Computed values

1. N₂PtZr₄ (#63): r2SCAN meta-GGA volume 15.8 Å³/atom
2. Pd₃Sc₄Sn (#166): r2SCAN meta-GGA volume 19.0 Å³/atom
3. Zr2Ru5AlB2 (P4/mbm): r2SCAN meta-GGA volume 13.3 Å³/atom
4. MoNb₂Ta₄ (#2): r2SCAN meta-GGA volume 17.6 Å³/atom
5. Fr2Na3Br5 (C2/m): r²SCAN+rVV10 volume 35.0 Å³/atom
6. Ru2GaP (P4/mmm): r2SCAN meta-GGA volume 12.9 Å³/atom
7. Ga₂PtSr (#63): r2SCAN meta-GGA volume 21.8 Å³/atom
8. Ti3MoMn (Cmcm): r2SCAN meta-GGA volume 15.8 Å³/atom
9. As₃Cl₁₁ (#8): r²SCAN+rVV10 volume 31.6 Å³/atom
10. C₁₉H₂₁NO₃ (#1): r²SCAN+rVV10 volume 8.6 Å³/atom; vs observed: volume = 8.97 Å³/atom (100 K, diffraction)
11. Li₂Ni₃O₈Rh (#12): r²SCAN+U volume 9.8 Å³/atom
12. AsP₃ (#8): r²SCAN+rVV10 volume 22.6 Å³/atom
13. Al₄CaNb₂ (#139): r2SCAN meta-GGA volume 18.8 Å³/atom
14. Co₅Ni₂Rh (#59): r2SCAN meta-GGA volume 11.1 Å³/atom
15. HfTi8 (I4/mmm): r2SCAN meta-GGA volume 17.9 Å³/atom
16. Ga₂LaNiRh (#129): r2SCAN meta-GGA volume 17.9 Å³/atom
17. K5Na3Br8 (R-3m): r²SCAN+rVV10 volume 31.4 Å³/atom
18. silver difluoride (#140): r2SCAN meta-GGA volume 13.8 Å³/atom; vs observed: AgF2 (Pbca): volume = 13.59 Å³/atom (diffraction)
19. Ag₈CuF₆ (#2): r2SCAN meta-GGA volume 14.4 Å³/atom
20. CoNi2Ir (P2/m): r2SCAN meta-GGA volume 11.7 Å³/atom
21. InP₂Pt₇ (#139): r2SCAN meta-GGA volume 15.7 Å³/atom
22. CuInSe₅Sn₂ (#36): r²SCAN+rVV10 volume 25.5 Å³/atom
23. CeHg₂I₈ (#12): r²SCAN+rVV10 volume 41.7 Å³/atom
24. AuCuSr₂ (#11): r2SCAN meta-GGA volume 28.9 Å³/atom
25. PtSn₂Y₆ (#189): r2SCAN meta-GGA volume 27.9 Å³/atom
26. CaGa₂LaPt₈ (#191): r2SCAN meta-GGA volume 18.2 Å³/atom
27. Ca₂SSb (#166): r²SCAN+rVV10 volume 26.7 Å³/atom
28. Mn7(HPO4)4(PO4)2 (P-1): r²SCAN+U volume 11.1 Å³/atom; vs observed: volume = 11.02 Å³/atom (298 K, diffraction)
29. Br₆RbYZn (#149): r²SCAN+rVV10 volume 34.9 Å³/atom
30. PdRh₂Sr₈ (#2): r2SCAN meta-GGA volume 40.3 Å³/atom
31. Ca₅Sn₄ (#62): r2SCAN meta-GGA volume 31.0 Å³/atom
32. Hf₃N₈ScZr₃ (#166): r2SCAN meta-GGA volume 12.2 Å³/atom